DFT results

DFT-PBE run on RuCuAl4 (space group P2_1/m), -1.5% strain applied along the [001] axis finished: calculated bandgap energy = 0.0 eV
hybrid DFT (HSE06) run on Ag2HfMoF12 (space group Cmmm) (remark: doubtful: the step to a band edge, which was taken from another method's bands, may not hold here) finished: calculated bandgap energy = 0.8 eV
DFT-PBEsol run on barium silicide (BaSi2) (space group P6/mmm), -0.5% strain applied along the [1-100] axis finished: V/N = 24 A^3/atom [measured: unstrained BaSi2 (P6/mmm): volume = 26.87 Å³/atom (diffraction)]
DFT (LDA) run on ordered GeS0.25Se0.625Te0.125 (space group Pm), -2% strain applied along the [100] axis finished: electron effective mass = 0.28 m0
rSCAN run on copper tantalum telluride (Cu3TaTe4) (space group P-43m) finished: V/N = 26 A^3/atom
DFT-PBE run on MnNiP (space group P-62m) finished: total magnetic moment per atom = 0.7 μ_B/atom
Stillinger-Weber (force field) run on ordered Hg0.5Zn0.5S (space group P3m1), (10-10) biaxial strain, ε_∥ = +1%, ε_⊥ = 0 (remark: without LO-TO splitting) finished: highest phonon wavenumber at q = 0 (without LO–TO splitting) = 438 cm^-1
rSCAN run on Pb2PdO3 (space group Immm) finished: DOS within ~0.2 eV of E_F = 0.108 states/eV per atom
DFT (r2SCAN) run on Pb3HfZrTiO9 (space group P3m1) (remark: doubtful) finished: longest Ti–X distance (X = first-shell neighbor) = 2.075 angstrom
EAM (force field) run on Fe4PtPdNi2 (space group Pmm2) finished: bulk modulus B_0 = 155 GPa
rigid-ion Morse (force field) run on ordered Ba0.5Sr0.5ZrO3 (space group P4/mmm) finished: V/N = 15 A^3/atom
PBE+U run on Eu2Mo3Si4 (space group P2_1/c) finished: calculated k-mesh bandgap (can be wider than the actual bandgap, values under 0.1 eV given as 0) = 0.00 eV
DFT-PBEsol run on In2GeSiO7 (space group Cm), ε_biax = +2% in the (010) plane finished: strain energy per atom = 5.468 meV atom⁻¹, average in-plane normal stress (+ tensile, − compressive) = 3.624 GPa
rigid-ion Morse (force field) run on ordered Mg2Zr0.5Ti0.5O4 (space group C2/m) finished: bulk modulus B_0 = 146 GPa
DFT (r2SCAN) run on Hf2NbO6 (space group P-3m1), ε_biax = +1.5% in the (0001) plane (remark: doubtful) finished: strain energy per atom = 4.401 meV atom⁻¹
DFT-PBE run on Sr2CuWO6 (space group I4/m), +1.5% uniaxial strain along [100] finished: DOS within ~0.2 eV of E_F = 0.127 states/eV per atom, degree of spin polarisation around E_F = -86.05 %, maximum local spin moment = 0.614 μ_B, strain energy per atom = 0.932 meV atom⁻¹, axial stress under uniaxial loading (tensile positive) = 1.724 GPa [measured: unstrained Sr2CuWO6 (I4/m): ordered moment = 0.57 μB (for Cu, 3 K, high-flux neutron powder diffraction)]
PET-MAD-S 1.6 (machine-learned potential) run on tellurium disulfide (TeS2) (space group P4_32_12) finished: V/N = 27 A^3/atom
MS2 run on WV3O8 (space group C2/m) finished: DOS within ~0.4 eV of E_F = 0.264 states/eV per atom, degree of spin polarisation around E_F = 90.78 %, maximum local spin moment = 1.624 μ_B
DFT-PBEsol run on antiperovskite Cr3GaN finished: DOS within ~0.2 eV of E_F = 1.036 states/eV per atom
PBE+D3(BJ) run on ordered AlSe0.75S0.25 (space group P3m1) finished: calculated bandgap energy = 1.2 eV
HSE06@PBE run on GaAl2N3 (space group I-4m2) finished: calculated bandgap energy = 4.5 eV [measured: GaAl2N3 (alloy, P63mc): band gap = 4.87 eV (film, optical transmittance and reflectance)]
DFT (LDA) run on ordered Sn0.25Ge0.625Si0.125 (space group Aem2) finished: calculated bandgap energy = 0.0 eV
DFT-PBE run on TiSi2O6 (space group C222), C222 configuration, 67% heteroatomic pairs finished: a = 5.200 angstrom, unit cell dimension b = 9.513 angstrom, cell length c = 5.874 angstrom, theoretical density = 2.286 g/cm³, avg. NN distance r_NN = 1.658 angstrom
DFT-PBE run on La2ScAlO6 (space group R-3), ε_biax = +0.8% in the (0001) plane finished: calculated bandgap energy = 4.3 eV
DFT (r2SCAN) run on hcp zinc metal (space group P6_3/mmc) finished: DOS within ~0.2 eV of E_F = 0.175 states/eV per atom, Fermi-surface average of v_F = 14.96 10⁵ m/s
DFT-PBE run on Mn2PBiS6, sheet finished: total magnetic moment per atom = 0.8 μ_B/atom
HSE03 run on Cs4RhCuC4 (space group P-3m1), ε_biax = +4.5% in the (11-20) plane finished: calculated E_g (direct) = 1.399 eV
DFT-PBEsol run on Sr2HfNbO6 (space group P4/mmm), at 6 GPa finished: DOS within ~0.2 eV of E_F = 0.202 states/eV per atom
DFT (LDA) run on wurtzite Si0.5Ge0.5 (space group P6_3mc), ε_biax = +1.2% in the (0001) plane (remark: without LO-TO splitting) finished: highest phonon wavenumber at q = 0 (without LO–TO splitting) = 409 cm^-1 [measured: Si0.5Ge0.5 (diamond-type random alloy, Fd-3m): highest zone-centre phonon = 490 cm⁻¹ (film, 300 K, Raman scattering)]
DFT (LDA) run on In2AlAsSb2 (space group P3m1), (0001) biaxial strain, ε_∥ = +3%, ε_⊥ = 0 (remark: without LO-TO splitting) finished: highest phonon wavenumber at q = 0 (without LO–TO splitting) = 303 cm^-1
HSE03 run on Cr2F3Cl3, two-dimensional structure (remark: doubtful) finished: E_vac − E_CBM = 4.2 eV
DFT (r2SCAN) run on Ta3VO10 (space group Amm2) finished: a = 6.999 angstrom, unit cell dimension b = 7.027 angstrom, cell length c = 9.249 angstrom, theoretical density = 5.503 g/cm³, avg. NN distance r_NN = 1.813 angstrom, d_min(Ta–first shell) = 1.846 angstrom